| compound | symmetry | case | theory | result | observed |
|---|---|---|---|---|---|
| rhombohedral ordered Sb₂Te₁.₅Se₁.₅ (0001) | No. 160 | - | r2SCAN+rVV10 | E_surf 0.2 J m-2 | - |
| hexagonal RbAgSe | No. 194 | temperature: 300 | Boltzmann equation in PET-MAD, on a structure that the potential relaxed and DFT didn't | wave-like tunneling fraction of κL at 300 K from the Boltzmann transport equation with a machine learning potential 6.00 %; proportion of heat-carrying phonon scattering due to 4-phonon interactions at 300 K (Peierls-Boltzmann equation, machine-learning force field) 24.0 %; Λ50 at 300 K (phonon BTE, MLIP) 14.1 nm; lattice thermal conductivity κa at 300 K (Boltzmann transport, ML potential) 1.61 W/m·K; κL along b at 300 K (BTE, MLIP) 1.61 W/m·K; c-axis phonon thermal conductivity κph at T = 300 K (Boltzmann transport equation, MLFF) 0.85 W/m·K | - |
| hexagonal ScHf₃ | No. 194 | - | DFT-r2SCAN | formation enthalpy 0.0 eV atom⁻¹ | - |
| monoclinic Ge₅As₄P₂₅ | No. 5 | - | r2SCAN+rVV10 with independent particles and HSE06's gap | spread of the absorption onset energy E_onset between polarisations 1.19 eV; independent-particle electronic dielectric constant 11.06; theoretical maximum solar cell efficiency for a film 500 nm thick 25.1 %; α at λ = 589 nm 8.50 per μm | - |
| Sr2Bi2O5 | P21/m | - | DFT-r2SCAN | total magnetic moment per atom 0.0 μ_B/atom | - |
| AgHgAsF6 | P312 | - | r2SCAN+rVV10 | calculated band-gap energy 1.8 eV | - |
| rhombohedral germanium(II) selenide (GeSe) | No. 166 | - | r2SCAN+D4 | K0 31 GPa | GeSe (Pnma): bulk modulus 37.9 GPa |
| orthorhombic Hf₂Zr₂CuAu (110) | No. 65 | - | DFT-r2SCAN | vacuum work function 3.6 eV | - |
| Ga2Ge2SeS | P3m1 | - | r2SCAN+D4 | total magnetic moment per atom 0.0 μ_B/atom | - |
| tetragonal Zn₁₉Ta₁₄Te₁₈S₄ | No. 115 | wavelength: 555, thickness: 200 | r2SCAN, from the optical spectrum | intraband plasma energy ħω_p 1.71 eV | - |
| orthorhombic ZnSnSe₃ | No. 20 | - | the RPA on the rivals' mixture (on r2SCAN's orbitals) | RPA energy relative to competing phases 33 meV per atom | - |
| CaNi2PdO6 | Cmmm | - | r2SCAN+U | volume per atom 10 Å³/atom | - |
| Ti3GaC2 | P63/mmc | - | DFT-r2SCAN | formation enthalpy -0.9 eV atom⁻¹ | - |
| orthorhombic Hf₂NbAl (110) | No. 63 | - | DFT-r2SCAN | E_surf 2.0 J m-2 | - |
| monoclinic nickel(II) metavanadate (NiV₂O₆) | No. 14 | - | derived from displacements and Berry phases for the dielectric response (r2SCAN+U) | lowest IR-active phonon frequency 131 cm-1 | - |
| tetragonal Cd₂AuAlS₄ (102) | No. 121 | - | DFT-r2SCAN | E_surf 0.4 J m-2 | - |